[DFT (r2SCAN)] B20 PtAl (remark: doubtful): DOS near EF (about ±0.4 eV) = 0.156 states/eV per atom
[PBE+D3(BJ)] W4SSe7 (P3m1), vanadium incorporated on the tungsten sublattice (site 1 of 4), 1 out of 12: lattice constant a = 3.268 Å, lattice parameter c = 25.21 Å, ⟨dNN⟩ (dopant site, 6-fold coordination) = 2.476 Å, per-atom volume change ΔV/V0 = -0.593 %
[DFT (PBE)] MoAlSi (P3_212): formation enthalpy = -0.39 eV/atom
[WC] InAlSb2(11-20) surface (P3m1), 8.9 Å slab: computed Eg = 1.04 eV
[DFT (PBE)] lanthanum yttrium oxide(11-20) surface (P-3m1), 5.6 Å slab (remark: doubtful: the cell's symmetry or starting geometry may have kept it from a lower structure): ionization energy = 3.70 eV
[PET-OMAD-S (machine-learned potential)] NaCd (Pmmn), (010) surface, 7.8 Å film: γ_surf = 0.31 J/m^2
[MACE-MPA-0 (machine-learned potential)] MgYAg (P31m), neutral yttrium-site vacancy, 27 atoms per supercell, pure elements as reference: formation energy = 2.16 eV
[PBE+D3(BJ)] WMoS2Se2 (Cm), sheet, 2 layers: computed Eg (direct) = 1.384 eV [experimental value: WMoS2Se2 (alloy, P63/mmc): optical gap 1.74 eV (nanostructure, UV-Vis absorbance)]
[DFT (PBE)] Ga5P2As3 (R3m), (11-20) surface, 4.0 Å film: electron affinity χ = 3.68 eV
[DFT (PBE)] α-silicon nitride (P31c): computed largest gap near EF = 4.657 eV, computed energy gap between occupied and unoccupied states = 4.657 eV [experimental value: optical gap 5.6 eV (powder, diffuse reflectance edge)]
[vdW-DF-cx] Ge3Si5 (P3m1), neutral germanium-site vacancy (site 3 of 3), 32-atom supercell, Ge-rich conditions (remark: doubtful: it includes the strain energy of another functional's geometry): formation energy = 2.86 eV
[DFT-LDA] boron nitride (P-6m2), 2D sheet, 2-layer slab (remark: doubtful): electron affinity χ = 1.86 eV [experimental value: BN (cubic, F-43m): electron affinity -0.3 eV]
[PBE+D3] GeSiO4(001) surface (P2_1/c), 4.7 Å slab: electron affinity χ = 4.22 eV
[DFT (PBEsol)] Co2PtNi9 (P4/mmm), copper incorporated on the nickel sublattice (site 4 of 4), with 11.1% copper: DOS near EF (about ±0.4 eV) = 1.420 states/eV per atom, spin polarisation of the electronic states near the Fermi level = -67.49 %, total magnetic moment per cell = 8.87 μB, largest atomic spin magnetic moment = 1.875 μB
[DFT-LDA] RhCoPtAl3 (Immm): DOS near EF (about ±0.4 eV) = 0.373 states/eV per atom
[LAK] B1 scandium nitride(001) surface, 18.0 Å slab: computed Eg (direct) = 0.478 eV [experimental value: bulk ScN (rock-salt, Fm-3m): smallest direct gap 2.1 eV]